First-principles data

| Crystal | Symmetry | Method | V/N [Å³/atom] | expt. |
|---|---|---|---|---|
| orthorhombic Ca1 P2 Sr1 Zn1 | No. 36 | DFT-r2SCAN | 23 | - |
| KPd2O3 | R-3m | DFT-r2SCAN | 17 | volume = 16.66 Å³/atom (293 K, diffraction) |